Computed values

- Nb6MnFe (I4/mmm): DFT (r2SCAN) Neel temperature 679 K, mean field temperature 930 K, Curie Weiss temperature 609 K, magnon bandwidth 335 meV, fastest magnon speed 34 km/s
- monoclinic MnGe2 (C2/m, #12): DFT (r2SCAN) Neel temperature 578 K, mean field temperature 719 K, Curie Weiss temperature -292 K, magnon bandwidth 281 meV
- monoclinic In3Co2Y3 (C2/m, #12): DFT (r2SCAN) Neel temperature 193 K
- orthorhombic ordered Zr1.5Ti0.5Sb (Immm, #71): DFT (r2SCAN) Neel temperature 280 K, fastest magnon speed 170 km/s
- tetragonal Al4Ni5Ti (P4/mmm, #123): DFT (r2SCAN) Neel temperature 112 K
- tetragonal Ir2EuSi2 (I4/mmm, #139): r2SCAN+U Neel temperature 14 K, mean field temperature 19 K, Curie Weiss temperature 16 K, magnon bandwidth 2.9 meV, fastest magnon speed 0.43 km/s
- Sc2MnAlC (P4/mmm): DFT (r2SCAN) Neel temperature 1110 K, Curie Weiss temperature -528 K
- Sr2Mn2O5 (Cmmm): DFT (r2SCAN) Neel temperature 366 K, magnon bandwidth 102 meV, slowest magnon speed 15 km/s [lab value: Sr2Mn2O5 (Pbam): Néel temperature = 375 K (by neutron diffraction, on a powder)]
- TiCoPdGa (F-43m): DFT (r2SCAN) Neel temperature 59 K, mean field temperature 106 K, Curie Weiss temperature -49 K, magnon bandwidth 53 meV, fastest magnon speed 8.9 km/s, slowest magnon speed 4.9 km/s
- trigonal Cu2V2Ca3P4 (P-3m1, #164): DFT (r2SCAN) (remark: The state that began with all its spins parallel has lost its moments, and lies 95 meV per spin above this order in r2SCAN, which is far less than parallel spins do in the model. So its spins don't follow the model, and none of these values can be relied on) Neel temperature 548 K
- Sc3PtZn (Cmcm): DFT (r2SCAN) Neel temperature 173 K, fastest magnon speed 11 km/s